Calculated properties

## KBH4 (potassium tetrahydridoborate) (P42/nmc)
vdW-DF2 results
lattice constant a: 4.713 angstrom
cell parameter along the c axis: 6.590 angstrom
experiment: a = 4.7, c = 6.598 Å (10 K, X-ray powder diffraction)